First-principles data

Calculations on LiIrTl2H6 [P-3m1] with r2SCAN yield a volumetric mass density of 7.61 g/cm3, a ΔE vs. competing phases of 8 meV/atom and a cohesive energy of 2.86 eV atom⁻¹. With r2SCAN, we obtain for Zr$_4$PtSi$_2$ [No. 65] a cell volume per atom of 18.8 Å³/atom. With HSE06, we obtain for chalcopyrite cadmium silicon diarsenide a theoretical min. direct gap of 1.51 eV. Measurements on CdSiAs2 (I-42d) find a band gap of 1.55 eV (chalcopyrite, at Γ). Calculations on CuCrCl4 [P4/mmm] with r2SCAN yield a maximum local moment m$_{max}$ of 2.69 μB, a spontaneous magnetization of 0.00 T and an energy by which FM order is favored over the best competing order of -36 meV per magnetic atom. With PBE, we obtain for LuZrHgGa$_2$ [No. 65] a cell volume per atom of 20.4 Å³/atom. Calculations on Cs$_2$RbAg$_3$Bi$_2$ [No. 166] with HSE06 yield a theoretical min. direct gap of 1.96 eV. With r2SCAN, we obtain for SiB3O6 [P-6] a cell volume per atom of 25.3 Å³/atom. With r2SCAN+rVV10, we obtain for CaEuSi$_2$P$_4$ [No. 82] a formation energy of -0.81 eV atom⁻¹. Calculations on V2Co21B6 [Fm-3m] with r2SCAN yield a volumetric mass density of 8.37 g/cm3, a ΔE vs. competing phases of 39 meV/atom, a cohesive energy of 5.19 eV atom⁻¹ and an electronic DOS g(E$_F$) of 0.71 per eV per atom. Calculations on Ba$_2$GdBiO$_6$ [No. 148] with PBE yield a maximum local moment m$_{max}$ of 6.76 μB, a spontaneous magnetization of 0.00 T and an energy by which FM order is favored over the best competing order of -1 meV per magnetic atom. With PBE, we obtain for trimanganese dinitride [No. 194] a formation energy of -0.14 eV atom⁻¹. In the lab, Mn3N2 (I4/mmm) shows a formation enthalpy of -194 kJ/mol (give or take 0.016, for the composition Mn₃N₁.₉₅, by oxide melt solution calorimetry). With r2SCAN, we obtain for Tl$_2$NiF$_6$ [No. 225] a net magnetization of 0.00 μ_B/atom. Calculations on PbCdS$_2$ [No. 8] with r2SCAN yield a cell volume per atom of 25.7 Å³/atom. Calculations on Na$_5$InS$_4$ [No. 11] with r2SCAN+rVV10 yield a net magnetization of 0.00 μ_B/atom. Calculations on LuMo$_3$B$_8$ [No. 191] with r2SCAN yield a bulk modulus of 276 GPa. Calculations on TlTbF$_6$ [No. 38] with optB86b-vdW (remark: 4f levels left out) yield a theoretical bandgap energy of 2.28 eV. Calculations on Rb$_2$LuIO$_6$ [No. 225] with r2SCAN yield a formation energy of -1.80 eV atom⁻¹. With r2SCAN+U, we obtain for CeMgF$_6$ [No. 148] a ΔE vs. competing phases of 38 meV/atom. With HSE06+D3, we obtain for CuZrIO$_6$ [No. 149] a theoretical min. direct gap of 1.47 eV, a volumetric mass density of 5.24 g/cm3 and a ΔE vs. competing phases of 342 meV/atom. Calculations on HgSi$_2$S$_5$ [No. 82] with PBE yield a cell volume per atom of 45.4 Å³/atom. With PBE, we obtain for ThPd$_3$ [No. 221] a volumetric mass density of 12.16 g/cm3, a ΔE vs. competing phases of 33 meV/atom, a cohesive energy of 5.26 eV atom⁻¹ and an electronic DOS g(E$_F$) of 0.39 per eV per atom. With PBE, we obtain for Na$_3$Te [No. 221] a formation energy of -0.53 eV atom⁻¹. With PBE, we obtain for TbB$_2$H$_2$ [No. 164] a shear modulus G of 85 GPa and a Young's modulus of elasticity of 214 GPa. Calculations on strontium pentafluoroaluminate [No. 15] with r2SCAN yield a net magnetization of 0.00 μ_B/atom.